{"formula": "CaPdPb", "sg": "P-62m", "lab value": "a = 7.845, c = 3.883 Å (diffraction)", "xc": "GGA-PBEsol", "a-axis length [angstrom]": 7.901, "c lattice constant [angstrom]": 3.760}
{"formula": "Ta2NbN3", "sg": "P3", "case": "Pb_Nb (3-fold site), 1 in 6", "xc": "GGA-PBEsol", "a-axis length [angstrom]": 5.240, "c lattice constant [angstrom]": 5.761, "⟨d⟩ from the doped site to its 3 NNs [angstrom]": 2.319, "atomic volume change ΔΩ/Ω0 [%]": 1.709}